First-principles data

Formula & Symmetry & System & measured & Theory & Remark & Result \\
\hline
MgSn₂Sb₂ & Cmc2₁, no. 36 & - & - & WC & - & electronic DOS in a window of about ±0.2 eV centered on the Fermi energy 0.297 states/eV per atom \\
CoCuIn & I4mm, no. 107 & - & - & HSE06 & - & electronic DOS in a window of about ±0.2 eV centered on the Fermi energy 0.266 states/eV per atom; Fermi velocity averaged over the Fermi surface 7.974 10⁵ m/s; polycrystalline shear modulus in the Voigt-Reuss-Hill approximation 49.55 GPa; modulus of elasticity (Hill average) 132.6 GPa; elastic stiffness coefficient c11 172.8 GPa; elastic stiffness coefficient c12 108.7 GPa \\
Rh₄Pt & R-3m, no. 166 & cell parameters taken from Rh₄Ni & - & PBEsol & - & electronic DOS in a window of about ±0.2 eV centered on the Fermi energy 1.226 states/eV per atom \\
Cr5Ga2C3 & R-3m & - & - & r²SCAN-L & - & electronic DOS in a window of about ±0.2 eV centered on the Fermi energy 1.030 states/eV per atom \\
CaNiO2 & P4/mmm & at 4 GPa & - & r2SCAN & - & electronic DOS in a window of about ±0.2 eV centered on the Fermi energy 0.461 states/eV per atom; Fermi velocity averaged over the Fermi surface 2.335 10⁵ m/s; spin polarization near EF -57.86 %; max. atomic spin moment ms 0.412 μB \\
Cu₅AuSn₂ & Amm2, no. 38 & -2.25% equibiaxial strain in (001) & - & LAK & - & electronic DOS in a window of about ±0.2 eV centered on the Fermi energy 0.242 states/eV per atom \\
LaPtSn & F-43m, no. 216 & - & - & r2SCAN & - & electronic DOS in a window of about ±0.2 eV centered on the Fermi energy 1.864 states/eV per atom; Fermi velocity averaged over the Fermi surface 1.704 10⁵ m/s \\
L12 Ni₃Al & - & +1.6% strain along [111], no Poisson relaxation & unstrained Ni3Al (cubic Cu3Au type (L1_2), Pm-3m): ordered moment 0.075 μB (for Ni, magnetisation) & HSE06 & - & electronic DOS in a window of about ±0.2 eV centered on the Fermi energy 0.217 states/eV per atom; spin polarization near EF 19.74 %; max. atomic spin moment ms 0.564 μB \\
HfSnSe₂Te₂ & Cm, no. 8 & - & - & HSE06+D3(BJ) & - & electronic DOS in a window of about ±0.2 eV centered on the Fermi energy 0.173 states/eV per atom \\
La4GeAsTe2 & P2/m & - & - & r²SCAN+rVV10 & - & electronic DOS in a window of about ±0.2 eV centered on the Fermi energy 0.318 states/eV per atom \\
Pd₆Ag₂B & Fm-3m, no. 225 & - & - & HSEsol & - & electronic DOS in a window of about ±0.2 eV centered on the Fermi energy 0.246 states/eV per atom \\
La₂Cr₂CSi₂ & I4/mmm, no. 139 & P = 4 GPa & - & PBEsol & - & electronic DOS in a window of about ±0.2 eV centered on the Fermi energy 0.887 states/eV per atom \\
Y₃TiO & Pm-3m, no. 221 & - & - & LDA & - & electronic DOS in a window of about ±0.2 eV centered on the Fermi energy 1.505 states/eV per atom; max. atomic spin moment ms 0.000 μB \\
BiVF₆ & Fm-3m, no. 225 & - & - & v2-sregTM & doubtful: the average over energy may be far from the value at the Fermi level itself, and can even change the other way & electronic DOS in a window of about ±0.2 eV centered on the Fermi energy 1.006 states/eV per atom \\
Au₂Pb & Fm-3m, no. 225 & - & - & PBEsol & - & electronic DOS in a window of about ±0.2 eV centered on the Fermi energy 0.407 states/eV per atom; Fermi velocity averaged over the Fermi surface 9.911 10⁵ m/s \\
V₂AlC MAX phase & P6₃/mmc, no. 194 & - & - & BLYP & - & electronic DOS in a window of about ±0.2 eV centered on the Fermi energy 0.585 states/eV per atom \\
Y6NiGe2 & P-62m & +1% biaxial strain in the (10-10) plane & - & HSE06 & - & electronic DOS in a window of about ±0.2 eV centered on the Fermi energy 0.979 states/eV per atom \\
Nb₄W₃Mo₂ & P-3m1, no. 164 & - & - & LDA & - & electronic DOS in a window of about ±0.2 eV centered on the Fermi energy 0.531 states/eV per atom \\
TiCoCuIr & F-43m & - & - & revTPSS & - & electronic DOS in a window of about ±0.2 eV centered on the Fermi energy 1.409 states/eV per atom; Fermi velocity averaged over the Fermi surface 1.872 10⁵ m/s; spin polarization near EF -12.52 %; max. atomic spin moment ms 1.510 μB \\
LaPd₃B & Pm-3m, no. 221 & cell parameters taken from EuPd₃B & - & PBEsol & - & electronic DOS in a window of about ±0.2 eV centered on the Fermi energy 0.895 states/eV per atom \\
BaPbAu2As2 & P-3m1 & +1.6% biaxial strain in the (11-20) plane & - & PBEsol & - & electronic DOS in a window of about ±0.2 eV centered on the Fermi energy 0.177 states/eV per atom; E_strain 3.571 meV atom⁻¹; direction-averaged in-plane stress σip (positive for tension) 1.484 GPa \\
Ag₂InGa₄ & C2/m, no. 12 & - & - & PBEsol & - & electronic DOS in a window of about ±0.2 eV centered on the Fermi energy 0.326 states/eV per atom \\
Fe₃C₂ & Cmcm, no. 63 & - & - & PBEsol & - & electronic DOS in a window of about ±0.2 eV centered on the Fermi energy 0.641 states/eV per atom; spin polarization near EF -54.66 %; max. atomic spin moment ms 1.622 μB \\
La₂Hg₆SiGe & Amm2, no. 38 & - & - & SG4 & - & electronic DOS in a window of about ±0.2 eV centered on the Fermi energy 0.323 states/eV per atom \\
BaPtSi₃ & I4mm, no. 107 & - & - & rMS-RPBEl & - & electronic DOS in a window of about ±0.2 eV centered on the Fermi energy 0.332 states/eV per atom \\
Ba₃MoSe₆ & C2/m, no. 12 & - & - & r2SCAN & - & electronic DOS in a window of about ±0.2 eV centered on the Fermi energy 0.322 states/eV per atom \\
VSn & P6/mmm, no. 191 & +2% equibiaxial strain in (10-10) & - & vdW-DF & - & electronic DOS in a window of about ±0.2 eV centered on the Fermi energy 0.876 states/eV per atom \\
Au₃Cu₄Si & P4/mmm, no. 123 & P = 9 GPa & - & r2SCAN & - & electronic DOS in a window of about ±0.2 eV centered on the Fermi energy 0.275 states/eV per atom \\
Ni₂CuIn & P4/mmm, no. 123 & - & - & WC & - & electronic DOS in a window of about ±0.2 eV centered on the Fermi energy 0.337 states/eV per atom \\
Ge₇Si₂C & R3m, no. 160 & - & - & HLE17 & - & electronic DOS in a window of about ±0.2 eV centered on the Fermi energy 0.063 states/eV per atom \\
Ba₄O₃ & R-3m, no. 166 & P = 2 GPa & - & optB88-vdW & - & electronic DOS in a window of about ±0.2 eV centered on the Fermi energy 0.350 states/eV per atom \\
ordered Cd₀.₅Zn₀.₅Te & P4/mmm, no. 123 & - & - & N12 & - & electronic DOS in a window of about ±0.2 eV centered on the Fermi energy 0.501 states/eV per atom; Fermi velocity averaged over the Fermi surface 5.009 10⁵ m/s; polycrystalline shear modulus in the Voigt-Reuss-Hill approximation 19.47 GPa; modulus of elasticity (Hill average) 51.91 GPa; elastic stiffness coefficient c11 77.74 GPa; elastic stiffness coefficient c12 45.26 GPa \\